compound & symmetry & system & theory & atomic volume [Å3/atom] & measured \\
\hline
Ta8BP3 & P422 & - & SevenNet-l3i5 (machine-learned potential) & 15.2 & - \\
C4H5N3S & P-1 & - & r2SCAN+D3(BJ) & 10.5 & volume 10.78 Å³/atom (113 K, diffraction) \\
Cd6SSe4Te & Cm & at 4.5 GPa & PET-OMat-S (machine-learned potential) & 22.5 & - \\
MnSn6 & Cmcm & at 1 GPa & SevenNet-l3i5 (machine-learned potential) & 24.9 & - \\